First-principles data

[PBEsol] CaSm (space group R-3m): net spin moment = 3.32 μB/atom
[PBE] tetragonal Fe2PdAs (space group #82): net spin moment = 1.17 μB/atom
[PBEsol] MnFe2 (space group C2/m), -0.8% biaxial strain in the (010) plane: net spin moment = 0.00 μB/atom
[HSEsol] FeScO2Cl2, freestanding sheet (remark: not the ground state): net spin moment = 0.83 μB/atom
[LAK] orthorhombic FePtNi2 (space group #25), under uniaxial strain of -0.75% in the [100] direction: net spin moment = 1.33 μB/atom
[r2SCAN] orthorhombic Hg2NiOF4 (space group #36): net spin moment = 0.25 μB/atom
[PW91] CoCuAl (space group F-43m): net spin moment = 0.28 μB/atom
[PBEsol] fcc cobalt: net spin moment = 1.58 μB/atom [expt.: saturation moment per atom = 1.7 μB (fcc, approximate value)]
[SCAN] β-cobalt aluminide, using the CoFe cell parameters: net spin moment = 0.08 μB/atom
[PBE+D3(BJ)] Mo3ReS5Se3 (space group P3m1): net spin moment = 0.04 μB/atom
[PBE] tetragonal Fe5BSi2 (space group #140): net spin moment = 1.04 μB/atom
[LDA (VWN)] tetragonal FeNi2Ge (space group #123) (remark: not the ground state): net spin moment = 0.57 μB/atom
[PBE+D3(BJ)] ReSTe (space group P-6m2), at 8 GPa (remark: doubtful): net spin moment = 0.06 μB/atom
[r2SCAN] tetragonal La2TiFeO6 (space group #123): net spin moment = 0.40 μB/atom
[LDA] trigonal SnReSe4 (space group #156), external pressure of 1 GPa: net spin moment = 0.12 μB/atom
[PBE+U] monoclinic Cr2Mn5SbO12 (space group #12): net spin moment = 1.30 μB/atom
[PBE] CoSO4 (space group Cmcm), +1.2% biaxial strain in the (100) plane: net spin moment = 0.50 μB/atom
[r2SCAN] tetragonal CoRhNiAl3 (space group #99), using the IrRhNiAl3 cell parameters: net spin moment = 0.15 μB/atom
[HSEsol] tetragonal Ca2HfRuO6 (space group #123) (remark: doubtful): net spin moment = 0.21 μB/atom
[PBE+U] trigonal BaMnP2O8 (space group #164): net spin moment = 0.00 μB/atom
[PBE+U] ZnMn2O4 (space group I41/amd), +2.4% uniaxial strain along [001] (remark: not the ground state): net spin moment = 1.14 μB/atom
[PBE] L10 iron palladium, (110)-layered antiferromagnetic order: net spin moment = 0.00 μB/atom [expt.: Fe0.5Pd0.5 (alloy, Fm-3m): saturation moment per atom = 1.586 μB]
[LDA] CsCl-type iron rhodium: net spin moment = 2.12 μB/atom [expt.: saturation moment per atom = 1.85 μB (CsCl-type, polycrystal, 52.0 at.% Rh; high-temperature ferromagnetic phase, extrapolated to 0 K, magnetization)]
[HSE06] rhombohedral Co3Sn2S2 (space group #166), (0001) plane strained biaxially by -0.5%: net spin moment = 0.14 μB/atom [expt.: unstrained Co3Sn2S2 (R-3m): saturation moment per atom = 0.1314 μB (single crystal, magnetisation)]
[LDA] Mn2GaAl2Ge (space group P4mm): net spin moment = 0.67 μB/atom
[optB88-vdW+U] rhombohedral nickel oxide (space group #166): net spin moment = 0.00 μB/atom
[r2SCAN] corundum-type chromia, (11-20) plane strained biaxially by +1%: net spin moment = 0.00 μB/atom
[WC] hexagonal CoCu (space group #187): net spin moment = 0.78 μB/atom